alpha-GeTe (R3m) | GGA-PBE | calculated band-gap energy 0.6 eV; vs experimental value: optical gap = 0.5 eV
ZnSnN2 (P-6m2) | rev-vdW-DF2 | crystal density 6.533 g/cm³ | mean nearest-neighbor separation 2.033 Å | cell length a 3.522 Å | cell length c 5.018 Å | average of the 3 shortest interatomic distances from the Sn site 2.033 Å
MnAuC2O6 (R-3) | LDA | net magnetic moment μ 0.4 μB per atom
WZ indium arsenide, (11-20) in-plane biaxial strain of -0.5% | GGA-PBEsol | ε_⊥ (normal to the (11-20) plane) 0.421 %
Au3CsS2 (P-3m1) | GGA-PBE | electron effective mass 0.42 m0
GaInSb2 (P3m1) | MACE-MPA-0 (machine-learned potential) | V/N 33 Å3/atom
HfTiGe2Si2 (F222) | GGA-PBE | distance from Hf to its farthest first-shell neighbor 2.908 Å
Lu2Zn17 (R-3m) | r²SCAN (remark: doubtful) | electronic DOS in a window of about ±0.4 eV centered on the Fermi energy 0.225 states/eV per atom
AlGaB2N4 (Cm), -3% biaxial strain in (100), no Poisson relaxation | r²SCAN | directionally averaged hole effective mass (harmonic mean) 0.739 m0 | ΔE vs. the undeformed cell 34.52 meV per atom | mean in-plane normal stress in the tension-positive convention -23.07 GPa
Pt2NiCu9 (P4/mmm), -3% biaxial strain in the (110) plane | LDA | ΔE vs. the undeformed cell 20.67 meV per atom | mean in-plane normal stress in the tension-positive convention -9.716 GPa
LiBrF6 (R-3) | SevenNet-l3i5 (machine-learned potential) (remark: doubtful: it relaxed to a cell whose proportions differ from the given one's by over 8%) | heat of formation -1.5 eV atom⁻¹
titanium dioxide-II | Buckingham (force field) | V/N 10 Å3/atom; vs experimental value: TiO2 (P42/mnm): volume = 10.40 Å³/atom (diffraction)
Sc2SeTe2, two-dimensional (2D) nanosheet | HSE (remark: doubtful) | ionisation energy 5.7 eV
Hf2Ti3N5 (Immm), +1.6% biaxial strain in the (001) plane | GGA-PBEsol | V/N 10 Å3/atom
rock salt zinc sulfide | GGA-PBEsol | G_Hill 50.45 GPa | VRH Young's modulus 129.6 GPa | C11 161.2 GPa | C12 69.35 GPa | C44 53.72 GPa | Hill-averaged Poisson ratio 0.284; vs experimental value: ZnS (cubic, F-43m): shear modulus = 33 GPa (293 K, polycrystal average from single-crystal data); ZnS (sphalerite, F-43m): Poisson's ratio = 0.31 (isotropic polycrystal average); ZnS (zinc blende, F-43m): Young's modulus = 74.5 GPa
rutile tantalum dioxide | LDA | V/N 11 Å3/atom; vs experimental value: TaO2 (I41/a): volume = 11.31 Å³/atom (diffraction)
Ti2ZrCa3O9 (P4/mmm) | rigid-ion Morse (force field) | C44 90.61 GPa
Sr3Ti2RuO9 (P4/mmm) | LDA | electronic DOS in a window of about ±0.4 eV centered on the Fermi energy 0.236 states/eV per atom | highest spin moment of any atom 0.001 μ_B
LaSb2As3 (P-6m2), (10-10) in-plane biaxial strain of +0.75% | r²SCAN | V/N 27 Å3/atom
SnZnAu2Se4 (Aem2) | AM05 (remark: doubtful: it includes the strain energy of another functional's geometry) | relative energy vs. I-4 ordering 43.27 meV per atom
manganese telluride (Cmcm), -2.4% [010] uniaxial strain | rev-vdW-DF2 | electronic DOS in a window of about ±0.4 eV centered on the Fermi energy 0.765 states/eV per atom | highest spin moment of any atom 3.475 μ_B; vs experimental value: unstrained MnTe (NiAs type, P63/mmc): ordered moment = 5 μB (for Mn)
CrBr2 (P-3m1), at 3 GPa | GGA-PBE (remark: doubtful: it includes the strain energy of another functional's geometry) | enthalpy with the C2/m phase taken as zero 14.83 meV per atom
GaIn4As2Sb3 (I-4m2) | GGA-PBE | V/N 32 Å3/atom
RhCo3Si4 (R3), +2.4% biaxial strain in the (0001) plane | GGA-PBE | cell length a 6.522 Å | cell length c 7.724 Å | crystal density 6.864 g/cm³ | mean nearest-neighbor separation 2.342 Å | shortest Rh–neighbor distance in the first coordination shell 2.390 Å | distance from Rh to its farthest first-shell neighbor 2.830 Å